wurtzite cadmium(II) telluride, initially wurtzite
functional: MACE-MPA-0 (machine-learned potential)
volume: 36.9 Å³/atom
experimental value: CdTe (F-43m): volume 34.01 Å³/atom (diffraction)

Ge5Si (P3m1), +2% biaxial strain parallel to (0001)
functional: GGA-PBEsol
volume: 23.1 Å³/atom

RbScF4 (P4/mbm)
functional: GGA-PBE
volume: 17.8 Å³/atom

Au3In2 (P-3m1)
functional: PET-OMAD-S (machine-learned potential)
volume: 20.6 Å³/atom

NbMoS3Se (P3m1), at 1 GPa
functional: PBE+D3(BJ)
volume: 18.2 Å³/atom

ordered GaP0.25Sb0.75 (P-4m2)
functional: SevenNet-0+D3(BJ) (machine-learned potential)
volume: 26.1 Å³/atom

Cs2SnBr3I3 (Fmm2)
functional: PET-OMat-S (machine-learned potential)
volume: 44.7 Å³/atom

CuGaO2 (I4mm), at 12 GPa
functional: r²SCAN+D3(BJ)
volume: 10.8 Å³/atom
experimental value: CuGaO2 (R-3m) at ambient pressure: volume 11.32 Å³/atom (diffraction)

lanthanum scandium oxide (P3m1)
functional: GGA-PBEsol
volume: 13.6 Å³/atom
experimental value: LaScO3 (Pnma): volume 13.31 Å³/atom (diffraction)

ordered In0.5Ga0.5Se (R3m)
functional: LDA
volume: 25.8 Å³/atom

PbInO3 (Pm-3m)
functional: MACE-MPA-0 (machine-learned potential)
volume: 14.9 Å³/atom

diindium trisulfide (R-3m), +1% strain applied along the [1-100] axis
functional: LDA
volume: 21.3 Å³/atom
experimental value: unstrained In2S3 (R-3c): volume 21.83 Å³/atom (diffraction)